DFT results

formula & space group & system & expt. & functional & volume [Å³/atom] \\
\hline
rock salt scandium monoselenide & - & - & volume = 20.09 Å³/atom (diffraction) & r2SCAN-L & 20.3 \\
ScHBrI & R3m & - & - & rVV10 & 21.9 \\
ordered Al$_{0.5}$In$_{0.5}$N & P$\bar{4}$m2 & - & - & vdW-DF-cx & 13.0 \\
AuIrMoV & Pmmm & - & - & WC & 14.6 \\
GaInO$_3$ & Cmc2$_1$ & -0.75% uniaxial strain along [100] & unstrained GaInO3 (P63/mmc): volume = 11.42 Å³/atom (diffraction) & r2SCAN+D3(BJ) & 12.3 \\
Sr2Si3Al5 & P-4m2 & - & - & DFT-PBEsol & 20.7 \\
NiRuTaW & Pmmm & - & - & SCAN & 14.0 \\
ordered Ta$_{1.5}$Nb$_{0.5}$Cr & P4/mmm & - & - & DFT-r2SCAN & 15.8 \\
Al4P3Sb & Amm2 & - & - & DFT-r2SCAN & 22.5 \\
AlGaO$_3$ & R32 & - & - & MS1 & 9.1 \\
CdRb$_2$F$_4$ & I4/mmm & - & - & HSE12 & 19.6 \\
ordered Al$_{0.5}$Ga$_{0.5}$N & P4/mmm & - & - & DFT-PBEsol & 8.9 \\
zinc blende magnesium selenide & - & -0.8% biaxial strain in the (001) plane & - & DFT-r2SCAN & 26.0 \\
PtTiS$_3$Se & P3m1 & -1.6% biaxial strain in the (0001) plane & - & DFT (LDA) & 17.9 \\
SnAg$_2$CuTe$_4$ & I$\bar{4}$2m & - & - & DFT-HSE06 & 31.0 \\
Ga$_4$P$_2$AsSb & Pmm2 & - & - & GFN1-xTB (tight binding) & 24.3 \\
TaRh & P4/mmm & - & - & SG4 & 15.4 \\
ordered BeSe$_{0.4}$Te$_{0.6}$ & I$\bar{4}$m2 & at 6 GPa & - & DFT-PBEsol & 18.5 \\
Zn$_2$AuTi & P4/mmm & - & - & HISS+SOC & 15.6 \\
TlCl2Br & Cm & at 1.5 GPa & - & HSE06+D3 & 27.9 \\
cubic calcium metasilicate perovskite & Pm$\bar{3}$m & +1% uniaxial strain along [001] & unstrained CaSiO3 (P-1): volume = 13.36 Å³/atom (diffraction) & MACE-MPA-0+D3(BJ) (machine-learned potential) & 9.2 \\
antifluorite Mg2Ge & Fm-3m & - & - & DFT-r2SCAN & 21.4 \\
ThCd$_2$S$_4$ & Cmmm & - & - & DFT-r2SCAN & 24.4 \\
Cu$_4$Zr$_6$TiSc & I4mm & +1.2% biaxial strain in the (001) plane & - & SevenNet-l3i5 (machine-learned potential) & 19.0 \\